Simulation summary

InAl₂P₃ (I4̄m2, no. 119) by DFT (LDA) → hole conductivity effective mass (directional harmonic mean) 0.281 mₑ
L12 PdPt₃ by DFT-PBEsol → arithmetic mean of the Voigt and Reuss shear moduli 71.93 GPa, Young's modulus E in the Hill approximation 198.2 GPa, highest zone-center phonon frequency of the computed cell 210.6 cm^-1, enthalpy of mixing ΔH_mix with respect to pure Fm3̄m palladium and Fm3̄m platinum -24.95 meV per atom, Poisson's ratio from the Hill-averaged bulk and shear moduli 0.378, polycrystalline longitudinal elastic wave velocity v_l 4.349 km/s
LaAl₂Ge₂ (P3̄m1, no. 164) by rSCAN → computed E_gap 0.0 eV [experiment: band gap = 0 eV (a metal, no gap)]
Pb₂SSe (P3m1, no. 156) by DFT-PBEsol → elastic constant C44 11.89 GPa
TiMo (Pm3̄m, no. 221) by PW91 → average DOS within approximately ±0.2 eV of the Fermi level 1.682 states/eV per atom, mean Fermi velocity ⟨v_F⟩ 4.222 10⁵ m/s, ħω_p (directional average) 8.652 eV, direction-averaged ρλ 3.655 10⁻¹⁶ Ω m²
TiTaNbC3 (I4mm) by optB86b-vdW → average DOS within approximately ±0.2 eV of the Fermi level 0.325 states/eV per atom
B1 rubidium fluoride by HSE06@PBE → computed E_gap 7.8 eV [experiment: band gap = 10.0 eV (cubic NaCl)]
MgZnO₂ (P3m1, no. 156) by MACE-MPA-0 (machine-learned potential) → cell volume per atom 12 Å^3/atom
LiScS₂ (R3̄m, no. 166), 4 GPa by DFT-HSE06 → computed E_gap 2.3 eV
InAlN₂ (Pmc2₁, no. 26) by DFT-PBEsol → hole conductivity effective mass (directional harmonic mean) 0.484 mₑ
NaScSe2 (R-3m) by PET-OMAD-S (machine-learned potential) → bulk modulus K 45 GPa
CuAu-ordered Ga₂SbAs by PET-OMAD-S (machine-learned potential) → transverse elastic wave velocity in the polycrystal 2.447 km/s, Debye temperature derived from elastic moduli 274.5 K
hcp scandium, -3% [0001] uniaxial strain by DFT-r2SCAN → ρ(300 K) 47 μΩ-cm [experiment: unstrained Sc (α, P63/mmc): resistivity = 56.2 μΩ cm (298 K)]
SrAlGe (P6̄m2, no. 187) by DFT-PBE → cell volume per atom 26 Å^3/atom
B2 LuAu, +1.5% (001) biaxial strain by CHGNet 0.3.0 (machine-learned potential) → lowest Γ-point phonon frequency excluding acoustic modes (imaginary reported as negative) 44.82 cm^-1
Sc₂AlN₃ (P3̄m1, no. 164) by MACE-MPA-0 (machine-learned potential) → cell volume per atom 11 Å^3/atom
PbSnSe₂ (R3̄m, no. 166) by DFT-PBEsol → formation energy per atom -0.5 eV/atom
HfTi₂C₃ (I4/mmm, no. 139) by DFT-r2SCAN → ρ_0λ within the basal plane 30.87 10⁻¹⁶ Ω m², ρ × λ parallel to the c axis 25.04 10⁻¹⁶ Ω m², Poisson's ratio from the Hill-averaged bulk and shear moduli 0.200, polycrystalline longitudinal elastic wave velocity v_l 8.001 km/s, transverse elastic wave velocity in the polycrystal 4.902 km/s, Debye temperature derived from elastic moduli 724.3 K
SrAlSi (P6̄m2, no. 187) by DFT-PBE → computed E_gap 0.0 eV [experiment: SrAlSi (phase not stated): band gap = 0 eV (a metal, no gap)]
wurtzite boron phosphide (P6₃mc, no. 186) by SCAN → cell volume per atom 12 Å^3/atom [experiment: BP (F-43m): volume = 11.68 Å³/atom (diffraction)]
antifluorite Li2S (Fm-3m) by DFT-PBEsol → lowest Γ-point phonon frequency excluding acoustic modes (imaginary reported as negative) 337.1 cm^-1, directionally averaged lattice thermal conductivity κ_L at 300 K 13.59 W/(m·K), average lattice thermal conductivity of the isotopically pure crystal at 300 K 14.18 W/(m·K)
β-Zr (Im-3m) by PET-OMat-S (machine-learned potential) → energy with respect to the hexagonal close-packed structure 95.65 meV per atom
TaMoC₂ (P3̄m1, no. 164) by DFT-PBEsol → lowest Γ-point phonon frequency excluding acoustic modes (imaginary reported as negative) 145.6 cm^-1, phonon-limited basal-plane resistivity at 300 K 36.46 μΩ-cm, phonon resistivity ρ_ph parallel to c at T = 300 K 40.92 μΩ-cm, electron-phonon mass enhancement parameter λ 0.920, mean free path of electrons at 300 K 2.623 nm
rhombohedral copper scandium oxide by PET-OMAD-S (machine-learned potential) → Debye temperature derived from elastic moduli 377.4 K
beta-HgS (F-43m) by DFT-PBEsol → polycrystalline longitudinal elastic wave velocity v_l 3.283 km/s, transverse elastic wave velocity in the polycrystal 1.453 km/s, Debye temperature derived from elastic moduli 165.8 K [experiment: HgS (cinnabar, P3121): longitudinal speed of sound = 2.4 km/s, transverse speed of sound = 1.27 km/s; HgS (phase not stated): Debye temperature = 152 K (calorimetric, extrapolated to 0 K)]
ScInN₂ (P3m1, no. 156) by DFT-PBEsol → arithmetic mean of the Voigt and Reuss shear moduli 47.09 GPa, Young's modulus E in the Hill approximation 127.0 GPa, elastic constant C11 225.8 GPa, elastic constant C12 125.0 GPa, elastic constant C13 107.1 GPa
TaWGe (P3m1) by DFT-r2SCAN → lowest Γ-point phonon frequency excluding acoustic modes (imaginary reported as negative) 87.29 cm^-1
Nb2W2C3 (I4/mmm) by DFT-r2SCAN → average DOS within approximately ±0.2 eV of the Fermi level 0.479 states/eV per atom, arithmetic mean of the Voigt and Reuss shear moduli 167.3 GPa, Young's modulus E in the Hill approximation 422.3 GPa, elastic constant C11 651.6 GPa, elastic constant C12 140.9 GPa, elastic constant C13 133.2 GPa
rutile osmium dioxide, 2.5 GPa by DFT-PBEsol (remark: without LO-TO splitting) → highest Γ-point phonon frequency 755 cm^-1 [experiment: OsO2 (rutile, P42/mnm) at ambient pressure: highest zone-centre phonon = 727 cm⁻¹ (B2g, highest of Raman-active modes only, Raman scattering)]
AuAg2Sn (P-6m2) by DFT-PBEsol → formation energy per atom 0.1 eV/atom
GeSiC₂ (P4̄m2, no. 115) by DFT-PBEsol → lowest Γ-point phonon frequency excluding acoustic modes (imaginary reported as negative) 282.2 cm^-1, directionally averaged lattice thermal conductivity κ_L at 300 K 221.3 W/(m·K), κ_ph(300 K) perpendicular to the c axis 240.2 W/(m·K), c-axis phonon thermal conductivity κ_ph at T = 300 K 183.5 W/(m·K), average lattice thermal conductivity of the isotopically pure crystal at 300 K 340.6 W/(m·K)
B2 MgY (Pm3̄m, no. 221), +0.8% [110] uniaxial strain by CHGNet 0.3.0 (machine-learned potential) → lowest Γ-point phonon frequency excluding acoustic modes (imaginary reported as negative) 156.4 cm^-1